Calculated properties

crystal, space group, case, theory, remark, result, experiment
V4Pt intermetallic, R-3m, -, RPA@r²SCAN, -, formation energy -0.3 eV/atom, -
palladium zinc oxide PdZnO2, R-3m, -, DFT (PBEsol), -, electronic DOS in a window of about ±0.4 eV centered on the Fermi energy 0.623 states/eV per atom, -
chalcopyrite CuGaS2, -, -, HSE06 hybrid DFT, -, strong optical absorption onset E_onset at 10 μm⁻¹ 3.491 eV; 589 nm reflectivity 20.02 %; real refractive index (589 nm) 2.620; k at 589 nm 0.003; real refractive index (193 nm) 2.632; k at 193 nm 1.024, refractive index 2.67 (chalcopyrite)
Ti2GaZn3 intermetallic, R-3m, -, r2SCAN meta-GGA, -, computed bandgap energy 0.0 eV, -
K4Sn4As2SbP, Cm, -, r2SCAN meta-GGA, -, lattice parameter a 26.69 Å; length of lattice vector b 4.178 Å; c-axis lattice parameter 7.244 Å; mass density 3.986 g/cm³; average nearest-neighbour interatomic distance 2.918 Å; angle between the a and c axes of the conventional cell 105.6 °, -
cesium potassium gold arsenide CsK2Au3As2, R-3m, -, PBEsol+D3, -, computed bandgap energy 1.1 eV, -
LiIr2Sn2 intermetallic, Pmmn, -, MACE-MPA-0 (machine-learned potential), -, shear modulus (VRH average) 38.75 GPa; VRH-averaged elastic modulus E 104.1 GPa; ω_max(Γ) of the simulation cell 401.1 cm^-1; Poisson's ratio (Voigt–Reuss–Hill average) 0.343; polycrystalline longitudinal elastic wave velocity vl 3.780 km/s; transverse acoustic velocity vT in polycrystalline form 1.848 km/s, -
hafnium zirconium iron selenide Hf3Zr3FeSe2, P-62m, (1+1) SL, HSE12, -, computed bandgap energy 0.0 eV, -
ordered K0.5Na0.5NbO3, P4mm, (2+2) SL, r2SCAN meta-GGA, -, volume per atom 13 Å³/atom, -
S2 Se2 Sr1 Y2, P2, (2+2) SL, HSE06 hybrid DFT, -, volume per atom 29 Å³/atom, -
molybdenum ruthenium platinum silicide Mo2RuPtSi2, P21/c, (2+2) SL, r²SCAN+SOC, doubtful: it includes the strain energy of another functional's geometry, formation energy -0.5 eV/atom, -
Au2Ga intermetallic, Pnma, -, r2SCAN meta-GGA, -, computed bandgap energy 0.0 eV, -
ordered ZrTaPt2Si0.5Ge1.5, Pm, (1+1) SL, PET-OMAD-S (machine-learned potential), -, volume per atom 16 Å³/atom, -
ordered Hf0.5Zr0.5CuSn0.5Si0.5P, Pmm2, (1+1) SL, LAK, -, electronic DOS in a window of about ±0.4 eV centered on the Fermi energy 0.158 states/eV per atom, -
HfSb2, P4/nmm, -, DFT (PBEsol), -, electronic DOS in a window of about ±0.4 eV centered on the Fermi energy 0.353 states/eV per atom; shear modulus (VRH average) 40.76 GPa; VRH-averaged elastic modulus E 107.2 GPa; C11 139.3 GPa; C13 49.60 GPa; C33 193.7 GPa, -
orthorhombic InVO4, -, -, r2SCAN meta-GGA, -, lattice parameter a 5.756 Å; length of lattice vector b 8.519 Å; c-axis lattice parameter 6.661 Å; mass density 4.672 g/cm³; average nearest-neighbour interatomic distance 1.781 Å; average bond length from V to its 4 closest atoms 1.721 Å, "a = 5.765, b = 8.542, c = 6.592 Å (diffraction, on the paper's own axes); InVO4 (phase not stated): density 4.61 g/cm³ (crystalline phase)"
Sc4Au2TlCd intermetallic, P4/mmm, (1+1) SL, TM, doubtful: it includes the strain energy of another functional's geometry, formation energy -0.5 eV/atom, -
O8 P1 Sc2 V1, P2/c, (2+2) SL, r2SCAN meta-GGA, -, harmonic average of the effective mass of holes over crystal directions 3.156 m₀, -
cesium molybdenum bromide Cs2MoBr6, P-3m1, -, r2SCAN meta-GGA, -, lattice parameter a 7.577 Å; c-axis lattice parameter 6.335 Å; mass density 4.435 g/cm³; average nearest-neighbour interatomic distance 2.830 Å; mean nearest-neighbour (NN) separation for bromine 2.554 Å, -
nickel silicide Ni4Si, I4/m, -, DFT (PBEsol), -, electronic DOS in a window of about ±0.4 eV centered on the Fermi energy 1.155 states/eV per atom, -
CaCuBi intermetallic, F-43m, -, r2SCAN meta-GGA, -, formation energy -0.6 eV/atom, -
ordered Ga2Se1.5S0.5Te, Cm, -, DFT (PBEsol), -, volume per atom 27 Å³/atom, -
scandium titanium gallium germanide Sc2Ti2GaGe, P4mm, (1+1) SL, PBEsol+SOC, -, electronic DOS in a window of about ±0.4 eV centered on the Fermi energy 1.034 states/eV per atom; maximum spin magnetic moment on a single atom 0.236 μB; magnitude of the largest atomic orbital magnetic moment 0.004 μB, -
magnesium cadmium carbide MgCdC3, P2/m, (1+1) SL, HSEsol, -, computed bandgap energy 0.6 eV, -